- intermetallic Ti3Cu2CdGa6 [P4/mmm]: r²SCAN+rVV10 V/N 15 Å³/atom
- ordered MgHf0.5Ti0.5N2 [C2/c]: r²SCAN+rVV10 V/N 10 Å³/atom
- Al2Zr2P2F7 [I4/mmm]: DFT-r2SCAN V/N 14 Å³/atom
- BeGa2SiN4 [Pc]: DFT-HSE06 V/N 10 Å³/atom
- manganese iron cobalt arsenide (MnFe3CoAs4) [Cm]: DFT-r2SCAN V/N 15 Å³/atom
- Ba5Al12SnO24 [P3]: DFT-r2SCAN V/N 15 Å³/atom
- intermetallic Mn4FeGa3 [P4/mmm]: DFT-r2SCAN V/N 14 Å³/atom
- platinum bismuth antimonide (Pt2BiSb) [Pmmn]: r²SCAN+rVV10 V/N 22 Å³/atom
- γ-Ag2WO4 [Fd-3m]: DFT-r2SCAN V/N 15 Å³/atom
- intermetallic PtZn [I4_1/amd]: DFT-r2SCAN V/N 14 Å³/atom [experimental value: PtZn (P4/mmm): volume = 14.40 Å³/atom (diffraction)]
- ordered Cs2In1.5Al0.5SiP4 [C2]: r²SCAN+rVV10 V/N 28 Å³/atom
- Co2TaSbO6 [P-3]: r²SCAN+U+rVV10 V/N 13 Å³/atom
- B20 CoSi [P2_13]: DFT-r2SCAN V/N 11 Å³/atom
- magnesium nickel rhodium arsenide (Mg4NiRh6As6) [I-4m2]: DFT-r2SCAN V/N 15 Å³/atom
- magnesium scandium rhodium telluride (MgSc3Rh4Te4) [P-43m]: r²SCAN+rVV10 V/N 20 Å³/atom
- Ir2OsAs2S4 [P2_1/c], no spin: DFT-r2SCAN V/N 16 Å³/atom